Simulation summary

## WGeSi [I4mm, #107]
PBE+rVV10L results
formation energy: -0.14 eV/atom

## V3NbN4 [P4/mmm, #123]
DFT (PBE) results
remark: doubtful: it includes the strain energy of another functional's geometry
formation energy: -0.96 eV/atom

## NbAlC [P4/nmm]
LAK results
remark: doubtful: it includes the strain energy of another functional's geometry
formation energy: -0.27 eV/atom

## CaBe2Sb2 [P-3m1, #164]
DFT (PBEsol) results
formation energy: -0.29 eV/atom

## NbWCo6 [P-6m2, #187]
WC results
formation energy: -0.18 eV/atom

## GaAl3P2As2 [P-4m2]
WC results
formation energy: -0.47 eV/atom

## RhRu3 [P-6m2]
MACE-MPA-0 (machine-learned potential) results
formation energy: 0.01 eV/atom

## ordered In0.5Al0.5Sb [R3m, #160]
r2SCAN meta-GGA results
remark: doubtful: it includes the strain energy of another functional's geometry
formation energy: -0.23 eV/atom

## OsO2 [P42/mnm]
DFT (PBEsol) results
formation energy: -0.97 eV/atom
experiment: formation enthalpy = -295.8 kJ/mol (298.15 K, solid-electrolyte emf with DSC heat capacity)

## beta-cristobalite-type GeO2 [I-42d, #122]
r2SCAN meta-GGA results
formation energy: -1.77 eV/atom
experiment: GeO2 (hexagonal, P3121): formation enthalpy = -551 kJ/mol, or -1.904 eV/atom (298 K)

## TiTa3Al2C2 [P3m1, #156]
r2SCAN meta-GGA results
formation energy: -0.69 eV/atom

## ordered ScSe0.25S0.75 [Pm-3m, #221]
optB88-vdW results
remark: doubtful: it includes the strain energy of another functional's geometry
formation energy: -2.05 eV/atom

## Nb2C [P-3m1]
DFT (PBEsol) results
formation energy: -0.55 eV/atom
experiment: Nb2C (β, hexagonal): formation enthalpy = -195.1 kJ/mol (298 K)

## rock-salt TiC [Fm-3m]
SCAN results
formation energy: -1.01 eV/atom
experiment: formation enthalpy = -0.9504 eV/atom (298 K)

## Ga2AlAs2Sb [I-4m2]
DFT (PBE) results
formation energy: -0.31 eV/atom

## RbBiS2 [R-3m, #166]
WC results
remark: doubtful: it includes the strain energy of another functional's geometry
formation energy: -0.81 eV/atom

## TaSiC2 [P3m1, #156]
PET-MAD-S 1.6 (machine-learned potential) results
formation energy: -0.04 eV/atom

## D022 TaAl3
DFT (PBEsol) results
formation energy: -0.32 eV/atom
experiment: formation enthalpy = -26.1 kcal/mol (298 K)

## ordered Ga0.5Al0.5P [P3m1, #156]
DFT-LDA results
formation energy: -0.49 eV/atom

## rock-salt LaSe
r2SCAN meta-GGA results
formation energy: -2.26 eV/atom
experiment: formation enthalpy = -398.5 kJ/mol (298.15 K, derived from measured atomisation enthalpy, Knudsen effusion mass spectrometry)

## LiCu2Si [Fm-3m, #225]
DFT-LDA results
formation energy: -0.26 eV/atom

## CsCl-type MgSc
optB88-vdW results
formation energy: -0.02 eV/atom

## Ta3VC2 [P3m1, #156]
PET-MAD-S 1.6 (machine-learned potential) results
formation energy: -0.66 eV/atom

## TaW [Pm-3m, #221]
PET-OMat-S (machine-learned potential) results
formation energy: -0.09 eV/atom